Volume, by material and method

orthorhombic BaBr2: calculated: HSE06 hybrid DFT 34.93 Å³/atom; r2SCAN meta-GGA 34.56 Å³/atom; PET-OMat-S+D3(BJ) (machine-learned potential) 34.06 Å³/atom; DFT (PBE) 35.47 Å³/atom; PBE0 34.86 Å³/atom | lab: 33.90 Å³/atom (diffraction)
RbYS2 (R-3m): calculated: r2SCAN meta-GGA 27.4 Å³/atom; DFT-LDA 25.45 Å³/atom; DFT (PBEsol) 26.42 Å³/atom; DFT (PBE) 27.62 Å³/atom; r2SCAN+rVV10 26.98 Å³/atom | lab: 26.95 Å³/atom (302 K, diffraction)
C5H10Cl2O2 (Cc): calculated: r2SCAN+rVV10 9.52 Å³/atom | lab: 10.11 Å³/atom (140 K, diffraction)
Na5Co2S5 (I4mm): calculated: r2SCAN meta-GGA 20.66 Å³/atom | lab: 21.71 Å³/atom (diffraction)
Ce2Mn3Cu9As7 (P-6): calculated: r2SCAN meta-GGA 16.15 Å³/atom | lab: 16.21 Å³/atom (173 K, diffraction)
SrRh6As4 (P-6m2): calculated: DFT-LDA 15.2 Å³/atom; DFT (PBE) 16.17 Å³/atom; r2SCAN meta-GGA 15.84 Å³/atom | lab: 15.66 Å³/atom (diffraction)
RbAs (P212121): calculated: HSE06 hybrid DFT 35.48 Å³/atom; r2SCAN+rVV10 33.79 Å³/atom; DFT (PBE) 36.53 Å³/atom; r2SCAN meta-GGA 34.96 Å³/atom; HSEsol 33.73 Å³/atom | lab: 34.27 Å³/atom (diffraction)
nickelaustinite CaNi(AsO4)(OH): calculated: r2SCAN+U 10.89 Å³/atom | lab: 10.97 Å³/atom (diffraction)
RbC6HO4Cl2·2H2O (P21/c): calculated: r2SCAN+rVV10 11.75 Å³/atom | lab: 12.49 Å³/atom (293 K, diffraction)
C8H11Cl2NPtSe (P-1): calculated: r2SCAN+rVV10 11.13 Å³/atom | lab: 11.64 Å³/atom (293 K, diffraction)
Fe(CH6N3)2(SO4)2F (C2/c): calculated: r2SCAN+rVV10 9.35 Å³/atom | lab: 9.69 Å³/atom (293 K, diffraction)
C6H6AgNO4 (P21/c): calculated: r2SCAN+rVV10 9.43 Å³/atom | lab: 9.99 Å³/atom (296 K, diffraction)
body-centered cubic W: calculated: DFT (PBE) 16.12 Å³/atom; PBE0 15.85 Å³/atom; DFT (PBEsol) 15.7 Å³/atom; HSE06 hybrid DFT 15.82 Å³/atom; DFT-LDA 15.4 Å³/atom | lab: 15.85 Å³/atom (diffraction)
TlCu2O2 (Imma): calculated: r2SCAN+U 15.07 Å³/atom; r2SCAN meta-GGA 15.02 Å³/atom; HSE06+D3 14.5 Å³/atom | lab: 14.99 Å³/atom (diffraction)
NdBO3 (Pnma): calculated: r2SCAN meta-GGA 11.74 Å³/atom; r2SCAN+rVV10 11.6 Å³/atom; DFT (PBE) 12.03 Å³/atom | lab: 11.73 Å³/atom (diffraction)
KNa4GeAs3 (Pnma): calculated: r2SCAN+rVV10 25.77 Å³/atom | lab: 26.69 Å³/atom (diffraction)